Calculated properties

[r2SCAN+D3(BJ)] gray Se, +0.5% biaxial strain parallel to (0001): c lattice constant = 5.011 Å, density ρ = 4.817 g/cm3, mean nearest-neighbour (NN) spacing = 2.382 Å, shortest Se–neighbor distance in the first coordination shell = 2.382 Å, longest Se bond length in the first coordination shell = 2.382 Å, strain perpendicular to the (0001) plane = -0.213 % [expt.: unstrained Se (hexagonal (gray, γ), P3121): a = 4.35, c = 4.96 Å (291 K); unstrained Se (hexagonal chains, P3121): density = 4.81 g/cm³ (298 K)]
[PW91] CdAl2Se2Te2 (C2), -1.5% biaxial strain in the (001) plane: m_h* (harmonic average over directions) = 0.312 m₀
[PET-OMat-S (machine-learned potential)] HfZrN2 (No. 187): average volume per atom = 12.2 Å3/atom
[PBEsol] W4GeC3 (P-43m): formation energy from the elements = 0.55 eV per atom
[SevenNet-l3i5+D3(BJ) (machine-learned potential)] Ge5HfN8 (No. 166): elastic stiffness c44 = 118.0 GPa
[LDA] 1T-PtSe2, +2% uniaxial strain parallel to [0001]: average volume per atom = 19.4 Å3/atom [expt.: unstrained PtSe2 (P-3m1): volume = 20.18 Å³/atom (diffraction)]
[PBEsol] VMoSe4, isolated sheet, keeping the WMoSe4 lattice: theoretical E_gap = 0.00 eV
[HSE06@PBE] NaLuS2 (No. 166): theoretical minimum direct band gap = 4.435 eV
[PBE+D3] SrCaSn2O6 (No. 225), 5 GPa: m_e* = 0.18 m₀
[PBEsol] Gd2O3 (No. 164), keeping the La2O3 lattice: highest spin magnetic moment among all atomic sites = 6.786 μ_B
[WC] Ni4MgGe (P-6m2): D(E) averaged from about 0.2 eV below to about 0.2 eV above E_F = 0.645 states/eV per atom
[LDA] SnTi5N8 (No. 166), keeping the SnGe5N8 lattice: theoretical E_gap = 0.65 eV
[optB88-vdW] ZrTiS2Se2 (No. 156), -3% equibiaxial strain in (0001), other strain components zero: strain energy per atom = 17.87 meV per atom, mean biaxial stress (tension positive) = -4.377 GPa
[PET-OMat-S (machine-learned potential)] MgZn4Se3Te2 (No. 160): average volume per atom = 26.7 Å3/atom
[PBE] MoWO6 (No. 38) (remark: doubtful): m_h* (harmonic average over directions) = 1.641 m₀
[PBE] Y6TaNbO14 (No. 12), +1.5% biaxial strain parallel to (010) (remark: doubtful): m_e* = 2.59 m₀